DFT results

AuCrS3Sn [Cmcm] was studied in DFT (r2SCAN), where its mean atomic volume equals 20.8 Å³ per atom. Within r²SCAN+U, B4Mo3O12Pb [C2] is found to have a mean atomic volume of 11.2 Å³ per atom. Within DFT (r2SCAN), Al2Ca8Si [Immm] is found to have a mean atomic volume of 30.7 Å³ per atom. Within r²SCAN+rVV10, HgO4U [Cmmm] is found to have a mean atomic volume of 15.1 Å³ per atom. Within r²SCAN+rVV10, KLaSe2 [P63/mmc] is found to have a mean atomic volume of 32.0 Å³ per atom. AgNi3Sn4Y2 [P-4m2] was studied in DFT (r2SCAN), where its mean atomic volume equals 20.0 Å³ per atom. In the lab, HoMn2 (Fd-3m) shows a volume of 17.58 Å³/atom (diffraction). Within DFT (r2SCAN), HoMn2 [P63/mmc] is found to have a mean atomic volume of 19.7 Å³ per atom. K3PmCl6 [P21/c] was studied in r²SCAN+rVV10, where its mean atomic volume equals 30.8 Å³ per atom.